DFT results

HSEsol gives a neutral O vacancy (next to 1 Sn and 3 Zn) in CdZn₃Sn₂O₈ (space group R3̄m) (supercell of 28 atoms) a theoretical largest gap near E_F of 1.213 eV and a theoretical electronic gap between occupied and empty levels of 1.213 eV.
r²SCAN predicts that La on the Ba site (next to 5 Ba and 4 Ga) in Ba₄AuGa (space group P4/mmm) (1 in every 16 substituted) has an a of 4.066 Å, a c-axis lattice parameter of 15.46 Å, an average nearest-neighbor distance at the 9-coordinate dopant site of 3.616 Å and a relative change in volume per atom of -1.962 %.
PBEsol gives the C14 TaV₂ (101̄0) surface (film thickness 13.1 Å) a surface energy σ of 3.00 J/m2.
As measured, PtS2 (P-3m1) has a volume of 18.26 Å³/atom (diffraction). rev-vdW-DF2 gives PtS₂ (space group Pbca) an atomic volume of 20.0 A^3/atom.
r2SCAN+rVV10+SOC predicts that the La₃GeN (100) surface (space group P4/mbm) (film thickness 3.5 Å) has a theoretical band gap E_g of 0.00 eV.
AM05 gives a neutral Al-on-Sc antisite in Sc3AgAl3Ge2 (space group P31m) (27-atom cell, from the pure elements) (remark: doubtful: it includes the strain energy of another functional's geometry) a formation energy E_f of 2.15 eV.
PET-OMAD-S (machine-learned potential) gives the (110) surface of BaHfWN4 (space group P21/m) (7.9 Å film) a surface energy σ of 0.88 J/m2.
HSE06+D3(BJ) predicts that a neutral Ti self-interstitial in TiPt₄S₄Se₆ (space group P3m1) (relative to the pure elements, supercell of 45 atoms) (remark: doubtful: it includes the strain energy of another functional's geometry) has a formation energy E_f of -1.41 eV.
r²SCAN gives Au on the Ag site in Y₂PdAg (space group Fm3̄m) (1 in every 8 substituted) an energy of substitution of -1.22 eV.
As measured, bulk Ni3Al (Cu3Au type, Pm-3m) has a band gap of 0 eV (a metal, no gap). HSE06 gives the Ni₃Al (100) surface (space group Pmmn) (film thickness 6.1 Å) a theoretical band gap E_g of 0.00 eV.
HSE06 gives Bi on the Pd site in L12 PdCu₃ (space group Pm3̄m) (1 in every 8 substituted) an energy of substitution of 1.14 eV.
mBEEF predicts that the CdZn₂STe₂ (112̄0) surface (space group P3m1) (film thickness 6.4 Å) has an electron affinity χ of 3.74 eV.
rVV10 predicts that Cr on the vanadium site in VSnS₂Se₂ (space group P3̄m1) (1 in every 4 substituted) has an energy of substitution of 0.63 eV.
PET-OMat-S (machine-learned potential) gives ScInS₂ (space group P6₃/mmc) (remark: without LO-TO splitting) a highest optical phonon frequency at Γ of 347 1/cm.
LDA gives U₃Ru₂RhSn₃ (space group P6̄) (remark: doubtful: it includes the strain energy of another functional's geometry) an energy relative to the composition-weighted average of URuSn and URhSn in their P31m forms of 2.499 meV per atom.
HSE06 predicts that Ba₃Sr₂Ca (space group Cmmm) has a theoretical band gap E_g of 0.00 eV.
HSE06 predicts that a neutral Si interstitial in RbAgSiF6 (space group P312) (27-atom cell) has a theoretical largest gap near E_F of 2.127 eV and a theoretical electronic gap between occupied and empty levels of 1.866 eV.
SevenNet-0+D3(BJ) (machine-learned potential) predicts that Sr₄SiGeO₈ (space group Pc) has a bulk modulus B of 85 GPa.
PBEsol predicts that the KBr₃ (101̄0) surface (space group R3̄m) (film thickness 10.7 Å) has a theoretical E_g (direct) of 1.744 eV.
optB88-vdW gives the GaAl₂P₃ (101̄0) surface (space group P31m) (film thickness 11.6 Å) (remark: doubtful: it includes the strain energy of another functional's geometry) a surface energy σ of 0.95 J/m2.
optB88-vdW predicts that ZrV₂B₂ (space group I4/mmm) has an electronic DOS in a window of about ±0.4 eV centered on the Fermi energy of 0.534 states/eV per atom.
HSE06 gives the (010) surface of La2MnNiO6 (space group P21/c) (5.4 Å film) a magnetization M of 0.50 μ_B/atom.
HSE06 gives the (100) surface of HgZn4Te5 (space group Imm2) (8.7 Å film) a surface energy σ of 0.23 J/m2.
r²SCAN predicts that the Pb₄CdTe₅ (100) surface (space group C2/m) (film thickness 15.4 Å) has an ionisation energy of 4.66 eV.